We ran DFT-r2SCAN on SrMo6Te6 (space group P-6) and found that its atomic volume is 27.0 Å³/atom. When HfGeTe4 (Cmc21) is measured, the volume is 29.03 Å³/atom (290 K, diffraction). We ran vdW-DF-cx on HfGeTe4 (space group Cmc2_1, No. 36) and found that its atomic volume is 28.5 Å³/atom. We ran HSEsol on In4Se3S2 (space group C2/m, No. 12) and found that its atomic volume is 24.0 Å³/atom. We ran DFT-HSE06 on Li3NdP2 (space group P-3m1, No. 164) and found that its atomic volume is 16.9 Å³/atom. When Cd3SiO5 (space group P4/nmm, No. 129) is calculated with r2SCAN+rVV10, the atomic volume is 12.8 Å³/atom. We ran DFT-r2SCAN on Cu8AlSi2 (space group Immm, No. 71) and found that its atomic volume is 12.3 Å³/atom. We ran DFT-HSE06 on Cu3VTe3Se (space group R3m, No. 160) and found that its atomic volume is 25.7 Å³/atom. When Y3Zn4Al7 (space group C2/m, No. 12) is calculated with DFT-r2SCAN, the atomic volume is 18.4 Å³/atom.